First-principles data

With PET-OMat-S (machine-learned potential), we obtain for Sc2AlIn3N6 (No. 10) (remark: doubtful: the cell and its end members may not have kept one structure) an energy of mixing ΔE_mix (reference states: ScInN2 and AlInN2, both in space group P2/m) of 18.29 meV per atom.

Calculations on neutral antisite Mg on the Si sublattice (Mg_Si) in chalcopyrite magnesium silicon arsenide (vs. pure elements, 32 atoms/cell) with BLYP (remark: doubtful: it includes the strain energy of another functional's geometry) yield an energy of formation of 1.04 eV.

Calculations on Pb3GeSn2 (No. 156) with PET-OMat-S (machine-learned potential) yield a ΔEf of 0.19 eV per atom.

Calculations on cupric oxide (No. 186) with MACE-MPA-0 (machine-learned potential) (remark: doubtful: it relaxed to a cell whose proportions differ from the given one's by over 8%) yield a volume of 11.5 A^3/atom. In experiments on CuO (C2/c), the volume is 10.11 Å³/atom (diffraction).